CdAgCuSiSe$_{2}$Te$_{2}$ [C2, No. 5] was studied in PBEsol (remark: doubtful: the gap is so narrow that the bands may be crossed or inverted), where its calculated band gap equals 0.13 eV. Within MVS, ordered CaAu$_{5}$Al$_{0.5}$Ga$_{0.5}$ [P$\bar{4}$m2, No. 115] is found to have a calculated band gap of 0.00 eV. Within HSE06, NbCuO$_{3}$ [C2/m, No. 12] (+4.5% uniaxial strain along [100]) is found to have a calculated band gap of 2.33 eV. Experiment gives unstrained NbCuO3 (monoclinic, C2/m) a band gap of 2.0 eV. LiSrSeF [P4/nmm, No. 129] was studied in DD-PBE0, where its calculated band gap equals 4.78 eV. Within vdW-DF2, NaCl-type tin monosulfide (at 3 GPa) is found to have a calculated band gap of 0.00 eV. As measured, SnS (Pnma) at ambient pressure has a band gap of 1.09 eV (300 K, indirect). Within GLLB-SC, GaInS$_{3}$ [Cmc2$_{1}$, No. 36] (+0.5% uniaxial strain along [001]) is found to have a calculated band gap of 3.16 eV. Experiment gives unstrained GaInS3 (P61) a band gap of 2.73 eV (imaging spectroscopic ellipsometry). In$_{4}$SiC$_{4}$ [P6$_{3}$mc, No. 186] was studied in r²SCAN, where its calculated band gap equals 0.00 eV. C$_{24}$H$_{12}$Cl$_{4}$N$_{4}$O$_{2}$S$_{8}$ [P$\bar{1}$, No. 2] (at 0.5 GPa) was studied in HSE06+D3(BJ), where its calculated band gap equals 0.00 eV. K2SrTa2O7 [I4/mmm] was studied in vdW-DF-cx, where its calculated band gap equals 2.10 eV. As measured, K2SrTa2O7 (I4/mmm) has a band gap of 3.8 eV (powder, diffuse reflectance). Within GW (G0W0 from r2SCAN), manganese hexafluorotitanate (MnTiF$_{6}$) [P$\bar{1}$, No. 2] (-2% biaxial strain in the (010) plane) (remark: doubtful: the step to a band edge, which was taken from another method's bands, may not hold here) is found to have a calculated band gap of 4.37 eV. double perovskite NbScBa$_{2}$O$_{6}$ [Fm$\bar{3}$m, No. 225] was studied in HSE06, where its calculated band gap equals 4.28 eV. Within SCAN+rVV10, Ag$_{4}$TiMg [Cmmm, No. 65] (+1.5% uniaxial strain along [100], other dimensions held) is found to have a calculated band gap of 0.00 eV. Al$_{2}$Pd [Fm$\bar{3}$m, No. 225] (-1.5% biaxial strain in the (110) plane, other dimensions held) was studied in r²SCAN, where its calculated band gap equals 0.00 eV. Within DD-r2SCANH, strontium oxide (SrO) [P6$_{3}$/mmc, No. 194] (-2% biaxial strain in the (11-20) plane) is found to have a calculated band gap of 5.46 eV. Measurements on unstrained SrO (Fm-3m) find a band gap of 5.7 eV. Within PBEsol, PdCo$_{2}$Fe [P4/mmm, No. 123] is found to have a calculated band gap of 0.00 eV. ordered In$_{0.5}$Ga$_{0.5}$P$_{0.75}$As$_{0.25}$ [Pm, No. 6] (-0.75% biaxial strain in the (001) plane) was studied in HSE06@PBE, where its calculated band gap equals 1.01 eV. Pb$_{2}$Cu$_{2}$YBa [P$\bar{3}$m1, No. 164] was studied in PBEsol, where its calculated band gap equals 0.00 eV. Ga$_{2}$B$_{3}$N$_{3}$P$_{2}$ [I$\bar{4}$m2, No. 119] (at 9 GPa) was studied in TM, where its calculated band gap equals 0.00 eV. Within vdW-DF, ZnHg$_{2}$SeTe$_{2}$ [P3m1, No. 156] (at 6 GPa) is found to have a calculated band gap of 0.00 eV. Within PBEsol, nickel titanate (NiTiO$_{3}$) [R32, No. 155] (R32 order with 88% unlike pairs) (remark: not the ground state; doubtful: two programs disagree under PBEsol) is found to have a calculated band gap of 0.31 eV. HfK$_{2}$HF$_{5}$ [Amm2, No. 38] (at 4 GPa) was studied in MS1, where its calculated band gap equals 5.85 eV. Within PBE0, orthorhombic perovskite neodymium gallate is found to have a calculated band gap of 6.16 eV. As measured, it has a band gap of 3.8 eV (single crystal). Within r2SCAN+D3(BJ), TiSOCl$_{6}$ [P$\bar{1}$, No. 2] is found to have a calculated band gap of 2.72 eV. Within r²SCAN, Zr$_{4}$NO [Pmmm, No. 47] is found to have a calculated band gap of 0.00 eV. Zr2AgNiCu2In2 [P-4m2] was studied in LDA, where its calculated band gap equals 0.00 eV. zirconium triselenide (ZrSe$_{3}$) [Cmcm, No. 63] was studied in HSE06+D3(BJ), where its calculated band gap equals 1.02 eV. In the lab, ZrSe3 (ZrSe3 type, P21/m) shows an optical gap of 1.25 eV. W$_{2}$HfSe$_{8}$ [P$\bar{3}$m1, No. 164] was studied in r2SCAN+rVV10, where its calculated band gap equals 0.65 eV. Pd$_{5}$VTe [P4/mmm, No. 123] (-1.5% uniaxial strain along [001]) was studied in r²SCAN, where its calculated band gap equals 0.00 eV. Hg3ZnS2Se2 [Cmm2] (-3% uniaxial strain along [100]) was studied in PBEsol, where its calculated band gap equals 0.00 eV. Within LAK, yttrium orthoaluminate (YAlO$_{3}$) [Pnma, No. 62] (+3% biaxial strain in the (100) plane) is found to have a calculated band gap of 6.06 eV. ordered Ge$_{0.5}$Sn$_{0.5}$S$_{0.75}$Te$_{0.25}$ [Cm, No. 8] was studied in PBEsol, where its calculated band gap equals 0.16 eV. Within HSE06, Cd4SSe2Te [I-42m] is found to have a calculated band gap of 1.52 eV.